In experiments on YVO4 (I41/amd), the optical gap is 3.78 eV (at an unstated temperature, by optical absorption, on a single crystal). At the vdW-DF level, scheelite-type yttrium vanadate (I41/a) shows a theoretical band gap of 2.93 eV.

At the GW (G0W0 from r2SCAN) level, sulfur(IV) oxide (Aea2) (at 2 GPa) shows a theoretical smallest direct gap of 6.910 eV.

According to DFT-HSE06, Ag2ZnSnS4 (I-42m) has a theoretical band gap of 1.38 eV.

Measurements on VO2 (monoclinic M1, P21/c) find a bulk modulus of 194 GPa (single crystal, 300 K, single-crystal XRD equation of state). According to DFT-r2SCAN, vanadium(IV) oxide (C2/m) has a bulk modulus of 157 GPa.